DFT results

[HSE06] AgSbO3 [Fd-3m]: calculated minimum direct band gap = 2.12 eV; vs expt.: band gap 2.3 eV (powder, spectroscopic ellipsometry)
[r²SCAN+U] tetragonal Cu1 O2 Zn1 [P4̄m2]: calculated minimum direct band gap = 1.44 eV
[HSE06] tetragonal H4 Na2 Pd1 [I4/mmm]: calculated minimum direct band gap = 3.47 eV
[HSE06] Cu2FeSiSe4 [I-42m]: calculated minimum direct band gap = 2.23 eV
[HSE06] tetragonal Ga4 O12 Si3 [I4̄2d]: calculated minimum direct band gap = 5.95 eV, calculated E_gap with SO coupling = 5.81 eV
[HSE06] orthorhombic Ge3 O8 Sn1 [Cmmm]: calculated minimum direct band gap = 3.36 eV, calculated density = 6.47 g/cm³
[HSE06] orthorhombic Na2 O4 P1 Rb1 [Pna2₁]: calculated minimum direct band gap = 6.16 eV, calculated E_gap with SO coupling = 6.16 eV
[HSE06] rhombohedral Ca1 Hg1 O2 [R3̄m]: calculated minimum direct band gap = 4.21 eV, calculated E_gap with SO coupling = 3.70 eV
[HSE06] LaCdPO [P4/nmm]: calculated minimum direct band gap = 2.19 eV
[HSE06] tetragonal Ag2 Ge1 Mg1 Te4 [I4̄]: calculated minimum direct band gap = 1.12 eV
[HSE06] orthorhombic Mo1 N3 Nd1 [Pna2₁] (remark: 4f levels left out): calculated minimum direct band gap = 1.91 eV
[r²SCAN] monoclinic La1 Na1 Pb2 Se5 Sn1 [Cm]: calculated minimum direct band gap = 1.40 eV